At the r2SCAN level, ordered Sn$_{0.125}$Si$_{0.875}$ (space group Cm) (-1.6% biaxial strain parallel to (001)) (remark: without LO-TO splitting) shows a highest optical phonon frequency at Γ of 520 cm^-1. According to PET-OMat-S (machine-learned potential), GdNi2B2C (space group I4/mmm) has a softest optical mode frequency at q = 0 (negative if unstable) of 123.3 cm^-1. At the BEEF-vdW level, SnInAg$_2$Sb$_2$ (space group R3m) (ε_[0001] = -0.75%, uniaxial) shows a DOS near E$_F$ (about ±0.2 eV) of 0.448 states/eV per atom, a strain energy per atom of 0.005 meV/atom and an axial stress under uniaxial loading (tensile positive) of -0.141 GPa. At the TPSS level, Al$_3$PtLa (space group I4mm) shows a volume of 20.3 Å3/atom. According to PBEsol, RhLiSe$_2$ (space group P-3m1) (remark: doubtful) has an electron effective mass m* of 0.25 mₑ. According to r2SCAN, Sr2Ge (space group Fm-3m) has a cell length a of 7.649 Å, a density ρ of 3.679 g/cm3, a mean distance to the closest neighbouring atom of 3.312 Å and an average nearest-neighbor distance around Sr (CN = 4) of 3.312 Å. According to PET-OMAD-S (machine-learned potential), Al$_6$As$_5$Sb (space group P-4m2) (under 3 GPa pressure) has an average lattice thermal conductivity at 300 K of 30.89 W/mK, an in-plane (⊥ c) lattice thermal conductivity at 300 K of 34.17 W/mK, a κ$_L$,c(300 K) of 24.34 W/mK and an average lattice thermal conductivity of the isotopically pure crystal at 300 K of 31.11 W/mK. At the r2SCAN level, Al$_2$S$_2$Se (space group Cc) shows a softest optical mode frequency at q = 0 (negative if unstable) of 76.50 cm^-1, a one-third of the trace of the high-frequency dielectric tensor of 4.693 and a mean long-wavelength refractive index of 2.166. As measured, unstrained Ca3SiO (Imma) has a band gap of 0.87 eV (powder, diffuse reflectance). According to ωB97X, Ca$_3$SiO (space group Imma) (ε_[010] = -2.4%, uniaxial) has a calculated band gap of 3.86 eV. At the r²SCAN+D3(BJ)-ATM level, WRu$_3$O$_8$ (space group Immm) shows a DOS near E$_F$ (about ±0.4 eV) of 0.444 states/eV per atom. According to AM05, YZrFeAl3 (space group R3m) has a volume of 17.5 Å3/atom. According to r²SCAN-L, InPd5As (space group P4/mmm) has a DOS near E$_F$ (about ±0.2 eV) of 0.175 states/eV per atom. At the SevenNet-l3i5 (machine-learned potential) level, BiNbO$_4$ (bismuth niobate) (space group Cmc2$_1$) shows a softest optical mode frequency at q = 0 (negative if unstable) of -94.74 cm^-1. According to vdW-DF3-opt2, Y$_3$MgO (space group Pm-3m) has a ν$_H$ of 0.222, a speed of sound (longitudinal, polycrystalline) of 5.489 km s⁻¹, an aggregate shear-wave velocity V$_S$ of 3.281 km s⁻¹ and an elastic Debye temperature θ$_D$ of 385.2 K. According to HSE06, MnPd2Pb (space group Fm-3m) (on the lattice of MnPd2Sn) has a net spin moment of 1.14 μ_B/atom. At the HISS level, orthorhombic mercuric oxide (-1% biaxial strain parallel to (001)) shows a calculated minimum direct band gap of 3.742 eV. According to HSE06, NbNi2Si2 (space group I4/mmm) has a softest optical mode frequency at q = 0 (negative if unstable) of 161.6 cm^-1. At the HISS level, ZrRuCo2C (space group P4/mmm) shows a volume of 11.7 Å3/atom. As measured, CdIn2Se4 (P-42m) has a band gap of 1.55 eV (photocurrent spectral response in a photoelectrochemical cell). At the HSE12s level, CdIn2Se4 (space group I422) shows a calculated band gap of 0.00 eV. According to r²SCAN+D3(BJ)-ATM, ordered NaAgCl$_{1.5}$Br$_{0.5}$ (space group P4/mmm) has a volume of 22.1 Å3/atom. At the rSCAN level, ordered Hf$_{0.5}$Ti$_{0.5}$GeSi (space group C2) (remark: doubtful: it includes the strain energy of another functional's geometry) shows a formation energy from the elements of -0.42 eV atom⁻¹. According to r2SCAN, In$_2$NP (space group P3m1) (+0.75% biaxial strain parallel to (0001)) has a volume of 20.5 Å3/atom. When unstrained SrO (NaCl type, Fm-3m) is measured, the band gap is 6.0 eV (approximate). At the DD-r²SCANH level, rock-salt strontium oxide (space group Fm-3m) (+1.6% biaxial strain parallel to (001)) shows a calculated band gap of 6.00 eV. At the PBEsol level, PtBiS (space group P213) shows a bulk modulus of 113 GPa. At the LDA level, In$_7$N$_3$Sb$_4$ (space group R3) (under 6 GPa pressure) shows a volume of 22.2 Å3/atom. According to PBEsol, ordered LuGaSi$_{0.5}$Ge$_{1.5}$O$_7$ (space group C2/m) has an electron effective mass m* of 0.29 mₑ. According to mBEEF, WMoN (space group P2/m) (remark: doubtful: it includes the strain energy of another functional's geometry) has a formation energy from the elements of -0.10 eV atom⁻¹. According to AM05, ordered Mg$_{0.75}$Hg$_{0.25}$Te (space group P-43m) (ε_[001] = +1.5%, uniaxial) has a strain energy per atom of 0.494 meV/atom and an axial stress under uniaxial loading (tensile positive) of 0.319 GPa. According to PBEsol+DMFT, Al$_3$MnTiHf$_2$ (space group P6mm) has a maximum long-time d-shell magnetic moment in the paramagnetic phase of 2.021 μ_B and a highest instantaneous on-site magnetic moment of the d electrons of 2.769 μ_B. Measurements on Ni3Sb (δ, Pmmn) find a formation enthalpy of -75.3 kJ/mol. According to HSE06, Ni$_3$Sb (space group I4/mmm) has a formation energy from the elements of -0.17 eV atom⁻¹. At the HSE06 level, ordered Mg$_{0.2}$Zn$_{0.8}$Se (space group I-4m2) shows a cell length a of 4.061 Å, a c of 28.83 Å, a density ρ of 4.753 g/cm3 and a mean distance to the closest neighbouring atom of 2.482 Å. According to HSE06, ordered Cd$_{0.2}$Zn$_{0.8}$Se$_{0.2}$Te$_{0.8}$ (space group R3m) (+1.2% biaxial strain parallel to (10-10)) has a cell length a of 4.321 Å, a c of 54.03 Å, a density ρ of 5.435 g/cm3, a mean distance to the closest neighbouring atom of 2.633 Å, a shortest Se nearest-neighbour distance of 2.487 Å and a longest center-to-vertex distance in the Se coordination polyhedron of 2.617 Å.